| compound | symmetry | case | method | theoretical band gap [eV] | measured |
|---|---|---|---|---|---|
| MgZnO2 | P-4m2 | - | PBE | 2.00 | Mg0.5Zn0.5O (alloy): band gap 4.5 eV (film) |
| CuIn | R-3m | - | PBE+D3(BJ) | 0.00 | - |
| Si2As2O | Cmc21 | -1.5% biaxial strain in the (100) plane | PBEsol | 0.91 | - |
| RuAl | P4/mmm | on the lattice of RuNi | revPBE | 0.00 | unstrained RuAl (Pm-3m): band gap 0 eV (metallic, no gap) |